Computed values

PBEsol0 predicts that trigonal AgNa2Cl3 (P-3m1, trigonal) (remark: without LO-TO splitting) has a highest Γ-point phonon frequency of 239 cm-1.

As measured, unstrained CdSe (P63mc) has a volume of 28.05 Å³/atom (diffraction). MACE-MPA-0 (machine-learned potential) gives B1 CdSe (uniaxial [001] strain of +0.75%) a volume of 23.7 Å³/atom.

DFT-LDA predicts that tetragonal V2PdAu (P4/mmm, tetragonal) has a lowest optical phonon frequency at Γ (imaginary shown as negative) of 51.79 cm-1.

r2SCAN meta-GGA gives monoclinic Y4SiO8 (C2/m, monoclinic) (at p = 1.5 GPa) (remark: doubtful) a harmonic mean of the directional hole effective masses of 4.200 m_e.

DFT (PBEsol) predicts that orthorhombic B4P3As (Amm2, orthorhombic) has a polycrystalline shear wave velocity of 6.486 km s⁻¹ and a Debye characteristic temperature from elastic data of 924.2 K.

DFT-LDA predicts that SrGeS2 (P4/mmm) has an effective mass of electrons of 0.14 m_e.

CHGNet 0.3.0 (machine-learned potential) predicts that monoclinic BaCaCo2O8 (C2, monoclinic) (remark: without LO-TO splitting) has a highest Γ-point phonon frequency of 730 cm-1.

CHGNet 0.3.0 (machine-learned potential) gives orthorhombic LaNi (Cmcm, orthorhombic) (-1% (001) biaxial strain) an energy difference ΔE with respect to the unstrained lattice of 0.477 meV/atom and a mean biaxial stress (tension positive) of -0.318 GPa.

DFT (PBEsol) gives monoclinic HgMg2Zn2SeTe4 (Cm, monoclinic) (+2% (010) biaxial strain) (remark: doubtful: the gap is so narrow that the bands may be crossed or inverted) a calculated lowest direct bandgap of 0.112 eV.

SG4 predicts that Ta4Nb7 (P-1) (at 12 GPa) has a density of states within about 0.4 eV of the Fermi energy of 1.351 states/eV per atom.

HSE06 hybrid DFT gives La5ZnPb3 (P63/mcm) (+1.6% biaxial strain in the (0001) plane, other dimensions held) a density of states within about 0.4 eV of the Fermi energy of 0.841 states/eV per atom.

r2SCAN+D3(BJ) predicts that rhombohedral TiSnPtS6 (R3, rhombohedral) (+2% (0001) biaxial strain) (remark: doubtful: the cells may differ in a second way, such as a distortion that only some of them made, so their differences needn't come from the stated change) has a harmonic mean of the directional hole effective masses of 0.879 m_e, an energy difference ΔE with respect to the unstrained lattice of 7.644 meV/atom and a mean biaxial stress (tension positive) of 2.840 GPa.

DFT (PBEsol) gives monoclinic Au5CoCu4Bi2 (Cm, monoclinic) (remark: not the ground state) a magnetization M of 0.12 μB/atom.

PET-OMat-S (machine-learned potential) gives orthorhombic Hf2MgSi2 (Immm, orthorhombic) (remark: without LO-TO splitting) a highest Γ-point phonon frequency of 453 cm-1.

DFT (PBEsol) gives orthorhombic Ti3Sn (Pmmn, orthorhombic) (uniaxial [001] strain of -1%) a volume of 17.3 Å³/atom.

MACE-MPA-0 (machine-learned potential) predicts that orthorhombic CoAl2 (Fddd, orthorhombic) has a formation enthalpy of -0.44 eV/atom.

DFT-LDA predicts that cubic NbCo4Pt (F-43m, cubic) (ε_biax = +3% in the (001) plane, all other strains zero) has an energy difference ΔE with respect to the unstrained lattice of 37.86 meV/atom and a mean biaxial stress (tension positive) of 15.24 GPa.

DFT (PBEsol) gives tetragonal MgPt2Ni (P4/mmm, tetragonal) (alternating spin-up and spin-down (001) planes) a density of states within about 0.4 eV of the Fermi energy of 0.942 states/eV per atom, a spin polarization around the Fermi energy of -13.13 % and an energy with respect to the ferromagnetically initialized state of 0.00 meV per Ni atom.

HSE06+D3 predicts that Mg2SOCl2 (C2) has an effective mass of electrons of 0.51 m_e.

DFT (PBEsol) gives tetragonal Mn2Fe3Ni2 (I4mm, tetragonal) (-3% (110) biaxial strain) (remark: doubtful: the cells may be in different spin or electronic states, so their differences needn't come from the stated change) a magnetization M of 0.40 μB/atom.

SevenNet-0 (machine-learned potential) gives tetragonal CuIn2PSe2 (I-4m2, tetragonal) a single-crystal elastic constant C44 of 25.02 GPa, an isotropic Poisson ratio (VRH) of 0.325, a speed of sound (longitudinal, polycrystalline) of 3.951 km s⁻¹, a polycrystalline shear wave velocity of 2.011 km s⁻¹ and a Debye characteristic temperature from elastic data of 227.4 K.

DFT-LDA gives tetragonal SrMnNiAs2 (I-4m2, tetragonal) a magnetization M of 0.00 μB/atom.

PET-OMAD-S (machine-learned potential) gives tetragonal MgZnInAl2 (I4mm, tetragonal) a volume of 19.9 Å³/atom.

PET-OMat-S (machine-learned potential) gives Co3RuAg6Cu6 (Pm) a volume of 14.1 Å³/atom.

PET-OMat-S (machine-learned potential) gives rhombohedral Rb2KAg3Sb2 (R-3m, rhombohedral) a formation enthalpy of -0.32 eV/atom.

HSE06 hybrid DFT gives orthorhombic HgZn3S2Se2 (Pmm2, orthorhombic) a formation enthalpy of -0.74 eV/atom.

DFT (PBEsol) gives orthorhombic PbSi3 (Pmmn, orthorhombic) (lattice fixed to that of SnSi3) a density of states within about 0.2 eV of the Fermi energy of 0.051 states/eV per atom.

SevenNet-l3i5 (machine-learned potential) predicts that trigonal Ni2AgCuSn4 (P-3m1, trigonal) has a formation enthalpy of -0.13 eV/atom.

r2SCAN-L predicts that triclinic ordered Al0.25In0.75Se (P1, triclinic) (P1 atomic arrangement with 50% mixed pairs) (remark: doubtful: it includes the strain energy of another functional's geometry) has a formation enthalpy of -0.69 eV/atom.

r2SCAN meta-GGA predicts that orthorhombic Cd2HgSeTe2 (Imm2, orthorhombic) has a density of 7.880 g/cm^3, an average distance from each atom to its closest neighbor of 2.907 Å, a cell parameter a of 4.204 Å, a b lattice parameter of 5.925 Å, a unit-cell edge length c of 12.85 Å and an average Cd-site bond length (6 nearest neighbors) of 2.979 Å.

HSE06 hybrid DFT predicts that cubic Sr2NbIrO6 (Fm-3m, cubic) (remark: doubtful) has an effective mass of electrons of 0.37 m_e.

r2SCAN meta-GGA predicts that UCo2Ni2In (P-4m2) has a density of states within about 0.4 eV of the Fermi energy of 1.071 states/eV per atom and a ΔE vs. Imm2 order of -3.009 meV/atom.